First-principles data

Task: estimate the DFT-LDA result for trigonal Ba2TiMnSe6 (P-3m1) (remark: not the ground state).
Answer: net spin moment 0.28 Bohr magnetons per atom

Task: estimate the PBEsol+SOC result for orthorhombic VMnIrNi (Pmmm) (ε_[100] = +1%, uniaxial) (remark: doubtful).
Answer: net spin moment 0.46 Bohr magnetons per atom

Task: estimate the DFT-LDA result for MnFe2Si (Fm-3m).
Answer: net spin moment 0.75 Bohr magnetons per atom
Measurements on it find a saturation moment per atom of 0.575 μB (saturation magnetization).

Q: What does HSE06 hybrid DFT give for tetragonal MnNiCu2 (I4/mmm) (lattice fixed to that of MnPtCu2)?
A: The net spin moment is 1.26 Bohr magnetons per atom.

Task: estimate the DFT (PBEsol) result for orthorhombic CoCuAg8 (Cmmm) (remark: not the ground state).
Answer: net spin moment 0.13 Bohr magnetons per atom

Task: estimate the HSE06 hybrid DFT result for tetragonal ScCuMnGe2 (I-4m2).
Answer: net spin moment 0.75 Bohr magnetons per atom

Q: What does revTPSS give for tetragonal PdNi2Al (P4/mmm)?
A: The net spin moment is 0.18 Bohr magnetons per atom.

Task: estimate the r2SCAN+SOC result for NbNi2Ga (Fm-3m) (on the lattice of VNi2Ga).
Answer: net spin moment 0.00 Bohr magnetons per atom

Task: estimate the HSE06 hybrid DFT result for tetragonal FeCoNi2 (P4/mmm).
Answer: net spin moment 1.61 Bohr magnetons per atom

Task: estimate the HSE06 hybrid DFT result for VGaF6 (R-3).
Answer: net spin moment 0.25 Bohr magnetons per atom

Task: estimate the HSE06 hybrid DFT result for tetragonal FePtMnNi5 (P4/mmm).
Answer: net spin moment 1.44 Bohr magnetons per atom

Task: estimate the HSE06 hybrid DFT result for Ni3CuPt2 (C2/m).
Answer: net spin moment 0.59 Bohr magnetons per atom

Task: estimate the DFT (PBEsol) result for cubic VCo (Pm-3m).
Answer: net spin moment 0.91 Bohr magnetons per atom

Q: What does DFT-LDA give for orthorhombic GeCu2O4 (Fddd) (under biaxial strain of +2% in the (110) plane, other dimensions fixed)?
A: The net spin moment is 0.00 Bohr magnetons per atom.

Q: What does HISS give for monoclinic Au3CoNi2O6 (C2/m) (remark: not the ground state)?
A: The net spin moment is 0.34 Bohr magnetons per atom.

Q: What does AM05 give for rhombohedral ZrMn3CoCu (R3m)?
A: The net spin moment is 0.21 Bohr magnetons per atom.

Q: What does rVV10 give for TaMoS3Te (P3m1) (+1% biaxial strain in the (0001) plane) (remark: doubtful: two programs disagree under rVV10)?
A: The net spin moment is 0.10 Bohr magnetons per atom.

Q: What does DD-RSH-CAM give for orthorhombic MnTe (Cmc2_1) ((100) in-plane biaxial strain of +2.4%)?
A: The net spin moment is 0.00 Bohr magnetons per atom.

Q: What does WC give for cubic Fe3Ge (Fm-3m)?
A: The net spin moment is 1.38 Bohr magnetons per atom.
Experiment gives Fe3Ge (Fm-3m) a saturation moment per atom of 1.323 μB (saturation magnetisation).

Q: What does r2SCAN meta-GGA give for TmBi2O4Br (P4/mmm)?
A: The net spin moment is 0.25 Bohr magnetons per atom.

Q: What does AM05 give for cubic Ti2MoNi (Fm-3m) (lattice fixed to that of Ti2MoAl)?
A: The net spin moment is 0.00 Bohr magnetons per atom.

Q: What does SCAN give for orthorhombic Fe3Ga (Immm) (ε_[010] = +1%, uniaxial)?
A: The net spin moment is 1.91 Bohr magnetons per atom.

Task: estimate the DFT (PBEsol) result for monoclinic Ba2SrNiO4 (C2/c).
Answer: net spin moment 0.25 Bohr magnetons per atom

Q: What does r2SCAN+rVV10 give for cubic ScRuNiGa (F-43m) (lattice fixed to that of ScRuNiAl)?
A: The net spin moment is 0.00 Bohr magnetons per atom.

Task: estimate the SCAN result for trigonal CrHfAs2 (P-3m1) ((0001) in-plane biaxial strain of -2%).
Answer: net spin moment 0.00 Bohr magnetons per atom

Q: What does DFT (PBEsol) give for Na2TiCrS4 (P2/m) (on the lattice of Na2TiCrSe4)?
A: The net spin moment is 0.50 Bohr magnetons per atom.

Q: What does DFT-LDA give for cubic ScMnCo4 (F-43m)?
A: The net spin moment is 1.47 Bohr magnetons per atom.

Task: estimate the DFT-LDA result for L12 FePd3 ((110) in-plane biaxial strain of +4.5%).
Answer: net spin moment 1.04 Bohr magnetons per atom
In experiments on unstrained FePd3 (Cu3Au type, Pm-3m), the saturation moment per atom is 1 μB (approximate value).

Q: What does DFT (PBEsol) give for VPt3 (Pm-3m) (+3% uniaxial strain along [001], other dimensions held)?
A: The net spin moment is 0.31 Bohr magnetons per atom.
Experimentally, unstrained VPt3 (Pm-3m) has a saturation moment per atom of 0.025 μB (4.2 K, high-field magnetization to 150 kOe).

Q: What does DFT (PBEsol) give for orthorhombic Hf2VTiN4 (Pmm2) (lattice fixed to that of Hf2ZrTiN4)?
A: The net spin moment is 0.11 Bohr magnetons per atom.

Q: What does PBEsol+SOC give for triclinic AuO2F6 (P-1) (at p = 1 GPa)?
A: The net spin moment is 0.11 Bohr magnetons per atom.

Task: estimate the r2SCAN meta-GGA result for tetragonal FeNi2CuN (P4/mmm).
Answer: net spin moment 0.65 Bohr magnetons per atom